compound & space group & case & theory & result & observed \\
\hline
MoSeS & P$\bar{3}$m1 & temperature: 300, bands: hse06, carriers: holes, doping: 19 & derived from HSE06+D3 and from r²SCAN's bands fitted to HSE06's (with spin-orbit coupling) & calculated band gap with spin-orbit coupling 1.00 eV & MoSeS (P3m1): optical gap 1.78 eV (film, 1 layer, 0 K, photoluminescence of the neutral exciton) \\
CuZn$_2$AlS$_4$ & I$\bar{4}$2m & temperature: 300, bands: hse06, carriers: holes, doping: 19 & derived from HSE06 and from r²SCAN's bands fitted to HSE06's (with spin-orbit coupling) & calculated band gap with spin-orbit coupling 3.08 eV & - \\
CaBe2N2 & P-3m1 & temperature: 300, carriers: holes, doping: 19 & derived from HSE06 and from r²SCAN's bands with HSE06's correction to the gap (with spin-orbit coupling) & calculated band gap with spin-orbit coupling 3.08 eV & - \\
NaAlS$_2$ & R$\bar{3}$m & temperature: 300, bands: hse06, carriers: holes, doping: 19 & derived from HSE06 and from r²SCAN's bands fitted to HSE06's (with spin-orbit coupling) & calculated band gap with spin-orbit coupling 3.55 eV & - \\
LiNbCl$_6$ & R$\bar{3}$ & temperature: 300, bands: hse06, carriers: holes, doping: 19 & derived from HSE06 and from r²SCAN's bands fitted to HSE06's (with spin-orbit coupling) & calculated band gap with spin-orbit coupling 3.09 eV & - \\
BeTe & P4/nmm & temperature: 300, bands: hse06, carriers: holes, doping: 19 & derived from HSE06+D3 and from r²SCAN's bands fitted to HSE06's (with spin-orbit coupling) & calculated band gap with spin-orbit coupling 1.82 eV & BeTe (F-43m): band gap 2.8 eV \\
PbFCl-type ZrOS & - & temperature: 300, carriers: holes, doping: 19 & r²SCAN's bands with HSE06's correction to the gap (with spin-orbit coupling) & calculated band gap with spin-orbit coupling 1.61 eV & - \\
NbCl$_4$ & C2/m & - & derived from HSE06 and from r²SCAN's bands fitted to HSE06's (with spin-orbit coupling) & calculated band gap with spin-orbit coupling 2.02 eV & - \\
NaScS2 & I41/amd & temperature: 300, bands: hse06, carriers: holes, doping: 19 & derived from HSE06 and from r²SCAN's bands fitted to HSE06's (with spin-orbit coupling) & calculated band gap with spin-orbit coupling 2.47 eV & - \\
KTaO3 & Pm-3m & temperature: 300, carriers: electrons, doping: 19 & r²SCAN's bands with HSE06's correction to the gap (with spin-orbit coupling) & calculated band gap with spin-orbit coupling 3.44 eV & band gap 3.5 eV (n-type) \\
CaTa$_2$(BO$_3$)$_4$ & P$\bar{1}$ & - & HSE & calculated band gap with spin-orbit coupling 5.62 eV & - \\
ZrSe$_2$ & P$\bar{3}$m1 & - & derived from HSE06+D3 and from r²SCAN's bands fitted to HSE06's (with spin-orbit coupling) & calculated band gap with spin-orbit coupling 0.43 eV & band gap 1.18 eV \\
MgBe$_2$N$_2$ & P$\bar{3}$m1 & temperature: 300, carriers: holes, doping: 19 & derived from HSE06 and from r²SCAN's bands with HSE06's correction to the gap (with spin-orbit coupling) & calculated band gap with spin-orbit coupling 5.41 eV & - \\
defect chalcopyrite ZnGa2S4 & I-4 & temperature: 300, carriers: holes, doping: 19 & derived from HSE06 and from r²SCAN's bands with HSE06's correction to the gap (with spin-orbit coupling) & calculated band gap with spin-orbit coupling 3.48 eV & - \\
Ba4Hf3PoO12 & R-3 & - & HSE & calculated band gap with spin-orbit coupling 3.61 eV; density 8.17 g/cm³; energy above competing phases 21 meV/atom & - \\
BaCdAsI & P$\bar{3}$m1 & temperature: 300, bands: hse06, carriers: electrons, doping: 19 & derived from HSE06 and from r²SCAN's bands fitted to HSE06's (with spin-orbit coupling) & calculated band gap with spin-orbit coupling 1.09 eV & - \\
KSnGeH & P3m1 & temperature: 300, bands: hse06, carriers: electrons, doping: 19 & derived from HSE06 and from r²SCAN's bands fitted to HSE06's (with spin-orbit coupling) & calculated band gap with spin-orbit coupling 0.85 eV & - \\